{"compound": "Zr4Pt2NiPd", "space_group": "Pm", "system": "+1.6% biaxial strain in the (001) plane, other dimensions held", "method": "r2SCAN-L", "computed bandgap energy [eV]": 0.00}
{"compound": "InGaPSb", "space_group": "R3m", "system": "+1.5% uniaxial strain along [11-20]", "method": "r²SCAN", "length of lattice vector a [angstrom]": 4.242, "lattice parameter c [angstrom]": 42.12, "crystal density [g cm⁻³]": 5.070, "average nearest-neighbor distance ⟨dNN⟩ [angstrom]": 2.557, "shortest Sb–neighbor distance in the first coordination shell [angstrom]": 2.654, "maximum first-shell bond length around antimony [angstrom]": 2.790}
{"compound": "AgAuAl2S4", "space_group": "P222_1, orthorhombic", "system": "on the lattice of AgAuGa2S4", "method": "r2SCAN0", "computed min. direct gap [eV]": 3.287}
{"compound": "RhPt4Ag3", "space_group": "P3m1, trigonal", "method": "LDA", "D(E) averaged from about 0.2 eV below to about 0.2 eV above EF [states/eV per atom]": 1.290, "maximum spin magnetic moment on a single atom [Bohr magnetons]": 0.001}
{"compound": "Au2SiO3", "space_group": "P2_1/m, monoclinic", "method": "rev-vdW-DF2", "formation energy [eV per atom]": -1.27}
{"compound": "YIn3AlN5", "space_group": "R3m", "method": "HISS", "V/N [Å³/atom]": 14.7}
{"compound": "Sn6Si3C", "space_group": "I-4m2", "system": "at 1 GPa", "method": "r²SCAN", "V/N [Å³/atom]": 25.7}
{"compound": "AuCu2GaTe4", "space_group": "Amm2", "method": "r2SCAN+SOC", "remark": "doubtful: it includes the strain energy of another functional's geometry", "energy per atom referenced to the I-42m atomic arrangement [meV/atom]": -7.035}
{"compound": "TaNbS4", "space_group": "P-6m2", "method": "rev-vdW-DF2", "V/N [Å³/atom]": 19.4}
{"compound": "UAsTe", "space_group": "P4/nmm, tetragonal", "system": "+4.5% biaxial strain in the (001) plane", "method": "r²SCAN", "D(E) averaged from about 0.2 eV below to about 0.2 eV above EF [states/eV per atom]": 1.235, "degree of spin polarisation around EF [%]": 84.42, "maximum spin magnetic moment on a single atom [Bohr magnetons]": 2.453, "strain energy per atom [meV/atom]": 38.82, "mean in-plane stress σ∥ (positive = tensile) [GPa]": 5.065, "observed": "unstrained UAsTe (I4/mmm): ordered moment = 1.59 μB (for U, 4.2 K, neutron powder diffraction)"}
{"compound": "SrSb4O6Br2", "space_group": "I4/mmm", "method": "r2SCAN+D3(BJ)-ATM", "V/N [Å³/atom]": 17.9}
{"compound": "Mg2Ir2Ga3", "space_group": "C2/m, monoclinic", "system": "-1.2% biaxial strain in the (001) plane", "method": "GGA-PBEsol", "remark": "doubtful", "strain energy per atom [meV/atom]": 2.277}